DFT results

Zn2SiO4 [I-42d]
functional: HSE06
HSE06 Young's modulus: 136 GPa
elastic shear modulus μ at the HSE06 level: 51 GPa
B0: 146 GPa

NpN2 [Fm-3m]
functional: r²SCAN
mean atomic volume: 12 A^3/atom
expt.: volume = 12.57 Å³/atom (298 K, diffraction)

As3 Au3 Cu1 Nb1 [Cm, No. 8]
functional: r²SCAN+rVV10
ΔE vs. competing phases: 44 meV atom⁻¹

TbSn3Bi5 [P2/m]
functional: r²SCAN+rVV10
ΔHf: -0.2 eV/atom

LaYTeO6 [P2/c]
functional: r²SCAN+rVV10
crystal density: 6.15 g/cm3
cohesive energy per atom: 5.93 eV/atom

Ni2Ga2O5 [Pmma]
functional: r²SCAN+U
mean atomic volume: 10 A^3/atom

ordered Ba₀.₅Sr₁.₅Si [Pmn2₁, No. 31], (001) facet
functional: r²SCAN
E_surf: 0.6 J/m^2

Ca1 Mn3 O12 Tc4 [Im-3, No. 204], element: Tc
functional: PBEsol+U+V (U and V by linear response)
largest atomic magnetic moment from PBEsol+U+V: 4.16 μ_B

calcium selenate (CaSeO₄) [I4₁/a, No. 88]
functional: r²SCAN
bulk modulus B0: 88 GPa

CuRuO4 [P2/c]
functional: r²SCAN+rVV10
mean atomic volume: 10 A^3/atom

Ge1 Li3 S2 [R-3m, No. 166], (10-11) facet
functional: r²SCAN
E_surf: 0.6 J/m^2

NdTm4OsTe4 [Cm], compare: mixture
functional: LDA against the same mixture relaxed again
E(compound) − E(competing-phase mixture) in DFT-LDA: 90 meV atom⁻¹